When the chalcopyrite CdSnP2 (110) surface (8.3 Å thick film) is calculated with MACE-MPA-0 (machine-learned potential), the surface energy is 0.53 J/m2.
We ran PBEsol on an As substitutional on C (site 1 of 3) in moissanite-6H (SiC) (1/24 substitution) and found that its ΔE_sub is 3.80 eV.
When an Ag substitutional on Si (site 1 of 2) in GeSi3O8 (space group Immm, orthorhombic) (1/9 substitution) is calculated with r2SCAN (remark: doubtful: it includes the strain energy of another functional's geometry), the ΔE_sub is 10.87 eV.
When geikielite (MgTiO3) (space group R-3, rhombohedral) is calculated with r2SCAN, the mean atomic volume is 10.2 Å^3/atom. In the lab, it shows a volume of 10.25 Å³/atom (diffraction).
When Mg2VBr6 (space group P-31m, trigonal) is calculated with LAK, the maximum local spin moment is 2.673 Bohr magnetons.
When Ga4Se3S (space group P3m1, trigonal) is calculated with PBE0@PBE, the theoretical max. energy gap near E_F is 2.337 eV and the theoretical HOMO-LUMO gap is 2.337 eV.
We ran revPBE+D3(BJ) on a sheet of InGaSe2 (space group P-3m1) (1 layer) (remark: doubtful) and found that its valence band maximum below the vacuum level is 5.80 eV.
We ran PBEsol on C substituting for N in antiperovskite Mn3AlN (space group Pm-3m) (12.5% C) and found that its density of states N(E) averaged over approximately E_F ± 0.4 eV is 0.771 states/eV per atom, its spin polarisation in the vicinity of the Fermi level is -20.17 %, its net μ_spin per cell is 22.65 Bohr magnetons and its maximum local spin moment is 1.025 Bohr magnetons.
When the CdSb-type ZnAs (001) surface (7.6 Å thick film) is calculated with rev-vdW-DF2 (remark: doubtful: it includes the strain energy of another functional's geometry), the surface energy is 0.57 J/m2.
When a Ga substitutional on Li (site 2 of 2) in Li2Ag3Au3 (space group P-6m2, hexagonal) (Ga doping level: 25%) is calculated with LAK (remark: doubtful: the k-mesh, or the interpolation on it, may be too coarse), the density of states N(E) averaged over approximately E_F ± 0.4 eV is 0.305 states/eV per atom.
When HfSn2S5Se (space group Cm, monoclinic) is calculated with PET-OMAD-S+D3(BJ) (machine-learned potential), the formation energy per atom is -0.88 eV per atom.
When the PtGeO3 (010) surface (space group Cc, monoclinic) (17.6 Å thick film) is calculated with RPBE, the valence band maximum below the vacuum level is 5.63 eV.